| formula | space group | case | method | remark | calculated bandgap [eV] | experiment |
|---|---|---|---|---|---|---|
| monoclinic HfO2 | P21/c | (001) surface, 10.3 Å film | HSE06@PBE | - | 5.56 | bulk HfO2 (P21/c): band gap = 5.9 eV |
| GeCSi$_8$ | P1, triclinic | - | LDA | - | 0.00 | - |
| scheelite-type BaMoO4 | I41/a | - | WC | - | 3.93 | optical gap = 4.5 eV (scheelite, powder, ball-milled 5 h at 500 rpm, crystallite size 24 nm, UV-Vis absorption) |
| BaSeS(010) surface | Cc, monoclinic | 7.2 Å thin film | PBE+D3 | - | 1.13 | - |
| Ta$_4$NbWCN$_5$ | Pm, monoclinic | - | PBE | - | 0.00 | - |
| L12 Pd$_3$Au(111) surface | - | 4.5 Å thin film | PBEsol | - | 0.00 | - |
| Al$_5$P$_3$As$_2$ | R3m, rhombohedral | - | PBE | - | 1.38 | - |
| ferroelectric LiNbO3 | R3c | - | LAK | - | 3.91 | band gap = 4.0 eV (approximate) |
| Ge4STeSe2 | Pm | - | HSE06@PBE | - | 1.20 | - |
| InBP$_2$(11-20) surface | R3m, rhombohedral | 3.6 Å thin film | LDA | - | 1.14 | - |
| GaAl3PSb3 | Cm | (010) surface, 8.5 Å film | HSE06 | - | 1.38 | - |
| B$_2$Te$_5$(100) surface | I4/m, tetragonal | 11.5 Å thin film | HSE06 | - | 1.22 | - |
| AuScSSe | P3m1, trigonal | 2D sheet, layer count 1 | vdW-DF-cx | - | 0.53 | - |
| L11 NiCu(11-20) surface | - | 7.4 Å thin film | optB86b-vdW | - | 0.00 | - |
| Ti$_2$Pt$_2$GeSi(11-20) surface | R3m, rhombohedral | 10.4 Å thin film | AM05 | - | 0.15 | - |
| BiSbSeTe$_2$ | R3m, rhombohedral | - | HSE06@PBE | doubtful: the gap is so narrow that the bands may be crossed or inverted | 0.04 | - |